Simulation summary

We ran QSGW on orthorhombic Cs2Hg3S4 [Ibam, orthorhombic] (after r2SCAN+rVV10 structural relaxation) and found that its theoretical minimum direct band gap is 3.82 eV. In experiments on it, the band gap is 2.81 eV (direct).

We ran PBEsol, harmonic, on the crystal relaxed again in that on 2H-SnS2 [P-3m1, trigonal] and found that its highest vibrational frequency at Γ including longitudinal-transverse optical splitting is 351 cm^-1.

When cubic Co2MnSn [Fm-3m, cubic] is calculated with vdW-DF-cx, the formation energy is -0.1 eV per atom. When it is measured, the formation enthalpy is -62.41 kJ/mol (powder, 298 K, high-temperature direct synthesis calorimetry).

When rock-salt CrN [Fm-3m] is calculated with RPBE (remark: without LO-TO splitting), the ω_max(Γ) is 505 cm^-1. In experiments on CrN (Fm-3m), the highest zone-centre phonon is 403 cm⁻¹ (film, 300 K, far-infrared ellipsometry).

When orthorhombic Ca2CuO3 [Immm, orthorhombic] is calculated with rev-vdW-DF2, the longitudinal velocity of sound is 6.98 km/s, the transverse sound velocity is 3.96 km/s and the θ_Debye is 554 K. Experimentally, Ca2CuO3 (Immm) has a Debye temperature of 521 K (single crystal, calorimetric, heat capacity).

We ran revPBE on YAB (YAl3(BO3)4) [R32, rhombohedral] and found that its lattice parameter a is 9.404 Å and its lattice parameter c is 7.383 Å. Experiment gives it a = 9.285, c = 7.23 Å (huntite-type trigonal, 300 K, hexagonal setting, powder X-ray diffraction).

When Nb2SnC MAX phase [P63/mmc] is calculated with PBE+D3, the polycrystalline shear modulus G is 90.9 GPa, the polycrystalline Young's modulus E is 233 GPa, the isotropic Poisson's ratio is 0.281, the elastic stiffness c11 is 279 GPa, the elastic stiffness c12 is 106 GPa and the elastic stiffness c13 is 137 GPa. As measured, it has a Young's modulus of 216 GPa (211 MAX phase).

We ran G0W0@PBE on Ca2Ge [Pnma] (on the r2SCAN structure) and found that its theoretical minimum direct band gap is 0.85 eV.

We ran MS2 on hexagonal W5B21 [P63/m, hexagonal] and found that its compression modulus is 299 GPa.

We ran r2SCAN on InTe [Fm-3m] (remark: the same as its TO mode, since it is a metal in this method) and found that its Γ-point LO phonon wavenumber is 81.9 cm^-1.

When Nowotny–Juza LiZnN is calculated with revPBE+D3, the theoretical band gap is 0.8 eV. Experiment gives LiZnN (F-43m) a band gap of 1.98 eV (photoacoustic spectroscopy).

We ran r²SCAN0 on rhombohedral YFe3 [R-3m, rhombohedral] and found that its Y spin moment is 0.67 μ_B and its Fe spin moment is 3.36 μ_B. As measured, it has an ordered moment of 1.77 μB (polycrystal, for Fe, 2 K, mean over Fe sites).

When Ruddlesden–Popper Sr3Ti2O7 [I4/mmm, tetragonal] is calculated with PBE0, the theoretical minimum direct band gap is 4.50 eV.

When B2 RuAl [Pm-3m, cubic] is calculated with r²SCANh, the formation energy is -0.8 eV per atom. As measured, it has a formation enthalpy of -124.1 kJ/mol, or -0.6431 eV/atom (powder, direct synthesis calorimetry).

We ran r²SCAN0 on antifluorite Be2B and found that its elastic stiffness c33 is 246 GPa, its elastic stiffness c44 is 134 GPa and its elastic stiffness c66 is 134 GPa.

We ran BEEF-vdW on hexagonal close-packed Tc and found that its longitudinal velocity of sound is 6.44 km/s, its transverse sound velocity is 3.43 km/s and its θ_Debye is 466 K. As measured, it has a longitudinal speed of sound of 6220 m/s, or 6.22 km/s (hcp, polycrystal, 298 K), a transverse speed of sound of 3270 m/s (hcp, polycrystal, 298 K) and a Debye temperature of 411 K (A3).

When Cu2MnAl Heusler alloy [Fm-3m, cubic] is calculated with revPBE, the lattice parameter a is 5.981 Å. Experimentally, it has a = 5.96 Å (bcc, 298 K).

When rock-salt CoO [Fm-3m] is calculated with HSE06, the ε_inf is 4.92. Experiment gives it an electronic permittivity of 4.98 (295 K, infrared reflectivity).

We ran B3LYP on monoclinic K2Mo3O10 [C2/c, monoclinic] and found that its low-frequency dielectric constant is 9. Measurements on it find a static permittivity of 5.6 (ceramic, microwave, sintered at 520 C).

We ran LAK on pyrite-type RuS2 [Pa-3, cubic] and found that its theoretical minimum direct band gap is 1.70 eV. In the lab, it shows a smallest direct gap of 1.85 eV.

When δ-AlO(OH) [Pmn21, orthorhombic] is calculated with revPBE+D3, the polycrystalline shear modulus G is 144 GPa, the polycrystalline Young's modulus E is 335 GPa, the isotropic Poisson's ratio is 0.165, the elastic stiffness c11 is 406 GPa, the elastic stiffness c12 is 66.6 GPa and the elastic stiffness c13 is 90.1 GPa. As measured, AlO(OH) (Pmn21) has a shear modulus of 145.2 GPa (single crystal, Brillouin scattering).

We ran r²SCANh on orthorhombic Ba2HgS5 [Pnma, orthorhombic] (after r2SCAN+rVV10 structural relaxation) and found that its theoretical minimum direct band gap is 2.57 eV.

We ran rVV10 on C15 ScIr2 and found that its mean atomic volume is 17 Å³ per atom. Experimentally, it has a volume of 16.53 Å³/atom (diffraction).

We ran HSE06 on cubic KB6 [Pm-3m, cubic] and found that its lattice parameter a is 4.205 Å. In the lab, it shows a = 4.232 Å.

When orthorhombic InI [Cmcm, orthorhombic] (after r2SCAN+rVV10 structural relaxation) is calculated with r²SCANh, the theoretical band gap is 1.6 eV.

When chalcopyrite CuInSe2 is calculated with PBE0, the formation energy is -0.6 eV per atom. Experiment gives CuInSe2 (I-42d) a formation enthalpy of -200 kJ/mol.

We ran RPBE on pyrochlore Y2Ti2O7 [Fd-3m, cubic] (remark: the highest polar mode's) and found that its long-wavelength transverse optical (TO) phonon frequency is 506 cm^-1.

We ran r²SCAN+D3 on L21 Co2TiGa and found that its mean atomic volume is 12 Å³ per atom. Experiment gives it a volume of 12.50 Å³/atom (diffraction).

We ran rVV10 on β-KBH4 and found that its lattice parameter a is 4.630 Å and its lattice parameter c is 6.497 Å. As measured, it has a = 4.7, c = 6.598 Å (10 K, X-ray powder diffraction).

We ran vdW-DF3-opt2 on LaAu [Pnma] and found that its lattice parameter a is 7.530 Å, its cell length b is 4.851 Å and its lattice parameter c is 5.920 Å. In the lab, it shows a = 7.605 Å (single crystal, 295 K, single-crystal X-ray diffraction, on the paper's own axes).

When orthorhombic Ba4Ru3O10 [Cmce, orthorhombic] is calculated with vdW-DF2, the polycrystalline shear modulus G is 38.8 GPa, the polycrystalline Young's modulus E is 102 GPa, the isotropic Poisson's ratio is 0.315, the elastic stiffness c11 is 154 GPa, the elastic stiffness c12 is 65.7 GPa and the elastic stiffness c13 is 56.4 GPa.

When hexagonal Be [P63/mmc, hexagonal] is calculated with HSE06, the lattice parameter a is 2.265 Å and the lattice parameter c is 3.548 Å. Experiment gives it a = 2.286, c = 3.584 Å (293 K).